DFT results

Compound, Space group, System, Functional, Remark, Result, expt.
HfZrCo2Zn, Imm2, +2.25% uniaxial deformation along [010], hybrid DFT (HSE06), -, theoretical band gap 0.0 eV, -
zinc-blende BeSe, F-43m, -, DFT (r2SCAN), -, lattice constant a 5.168 Å; density 4.235 g/cm³; mean distance to the nearest neighbour 2.238 Å; mean distance from Se to its 4 nearest neighbours 2.238 Å, "a = 5.11 Å (zincblende), density = 4.32 g/cm³ (zincblende, calculated density)"
molybdenum phosphide (MoP), P-6m2, biaxially strained by +1.5% in the (0001) plane, DFT (r2SCAN), -, strain normal to the (0001) plane -0.858 %, -
Cu3Au-type TiZn3, -, -, DFT (PBEsol), -, density of states within about 0.2 eV of the Fermi level 0.773 states/eV per atom; mean Fermi velocity 3.680 10⁵ m/s; shear modulus (Hill average) 51.40 GPa; Young's modulus (Hill average) 134.6 GPa; elastic constant C11 148.4 GPa; elastic constant C12 102.4 GPa, -
AgBiO2, C2/m, -, SevenNet-0 (machine-learned potential), -, volume 19 Å³/atom, -
A15 Nb3Au, -, -, WC, -, energy of formation -0.1 eV/atom, -
zincblende cadmium oxide, -, -, PET-MAD-S 1.6 (machine-learned potential), -, volume 16 Å³/atom, CdO (Fm-3m): volume = 12.94 Å³/atom (diffraction)
Ti4NbMo3N4, I4mm, -, BEEF-vdW, -, volume 12 Å³/atom, -
AgIn5, P4/mmm, -, DFT-LDA, -, volume 23 Å³/atom, -
ScNb2Mn3, P4/mmm, -, hybrid DFT (HSE06), -, net moment 1.2 μB/atom, -
LaYO2Te, I4mm, -, r²SCAN+D3(BJ), -, static permittivity 21, -
Hf2WC3, P-3m1, -, PET-OMat-S (machine-learned potential), -, bulk modulus 273 GPa, -
CaMgScWO6, Cm, -, SevenNet-l3i5 (machine-learned potential), -, transverse speed of sound in a polycrystal 3.506 km/s; elastic Debye temperature 508.9 K, -
CdBiSbF8, Cm, -, HSE06+D3(BJ), -, energy of formation -2.4 eV/atom, -
Rh2CuGe, Fm-3m, -, rSCAN, doubtful: it includes the strain energy of another functional's geometry, energy of formation -0.4 eV/atom, -
TaTi3Sb2P2, P3m1, on the lattice of ZrTi3Sb2P2, DFT (PBEsol), -, density of states within about 0.2 eV of the Fermi level 0.426 states/eV per atom, -
Ag2Ga2SeSTe2, C2, biaxially strained by +0.5% in the (001) plane, hybrid DFT (HSE06), -, lattice constant a 12.88 Å; lattice constant b 6.330 Å; lattice constant c 5.999 Å; density 5.525 g/cm³; mean distance to the nearest neighbour 2.485 Å; shortest distance from Se to its first shell of neighbours 2.444 Å, -
ScNi5, Cmmm, -, HISS, -, density of states within about 0.2 eV of the Fermi level 0.268 states/eV per atom; spin polarisation near the Fermi level -3.33 %; largest spin moment on one atom 0.916 μB, -
TiNbN, P4/nmm, -, PET-OMat-S (machine-learned potential), -, lowest optical phonon at the zone centre (negative if imaginary) 127.0 cm⁻¹, -
RbScTe2, R-3m, -0.5% uniaxial deformation along [1-100], DFT (PBEsol), without LO-TO splitting, top optical phonon 235 cm-1, -
InGa2BSb3P, Cm, -, DFT (r2SCAN), -, lowest optical phonon at the zone centre (negative if imaginary) 34.76 cm⁻¹, -
SnSi2, I-4m2, biaxially strained by +2% in the (001) plane, PBEsol on HSE06 bands + spin-orbit coupling, doubtful, "electron mobility at 300 K (mean over directions) 723.9 cm²/(V s); electron mobility at 300 K (in the strained plane, on average) 1017 cm²/(V s); electron mobility at 300 K (normal to the strained plane) 137.2 cm²/(V s)", -
argon (Ar), Pm-3n, under 1.5 GPa pressure, HSE06+D3, doubtful: two programs disagree under rVV10, lowest optical phonon at the zone centre (negative if imaginary) 44.57 cm⁻¹, -
L12 CrPd3, Pm-3m, -, PET-OMat-S (machine-learned potential), not the ground state; without LO-TO splitting, top optical phonon 215 cm-1, -
KLaAg2I6, R3, -, PBEsol+D3(BJ), -, theoretical band gap 1.6 eV, -
NbRhCo2Ni2, Imm2, -, DFT (PBEsol), -, density of states within about 0.4 eV of the Fermi level 1.344 states/eV per atom; spin polarisation near the Fermi level -37.70 %; shear modulus (Hill average) 114.8 GPa; Young's modulus (Hill average) 296.2 GPa; highest zone-centre vibration of the computed cell 409.3 cm⁻¹; largest spin moment on one atom 1.216 μB, -
BaPdSnSi2, I4mm, shear strain of +1.5% between the [001] and [110] directions, OFR2, -, density of states within about 0.2 eV of the Fermi level 0.359 states/eV per atom; energy relative to the unstrained cell 0.797 meV/atom; shear stress 0.697 GPa, -
Sb2AlNAs2, P3m1, -, DFT (r2SCAN), -, energy of formation 0.3 eV/atom, -
zinc cyanamide (ZnCN2), R-3m, -, RPA@r²SCAN, -, energy of formation 0.0 eV/atom, -
TaTi3C2, Pm, -, DFT (r2SCAN), -, energy of formation -0.7 eV/atom, -
TiNbMoCo, F-43m, -, AM05, doubtful, mean Fermi velocity 3.046 10⁵ m/s, -
Mg2SrWO6, C2/m, at the lattice parameters of Cd2SrWO6, DFT (PBEsol), -, theoretical smallest direct gap 2.314 eV, -